DFT results

LDA run on monoclinic Au8Zn2Ga (space group No. 12) finished: DOS within ~0.4 eV of EF = 0.285 states/eV per atom
optB88-vdW run on low-pressure magnesium boronitride finished: mean atomic volume = 12.8 Å^3/atom [experiment: volume = 12.46 Å³/atom (diffraction)]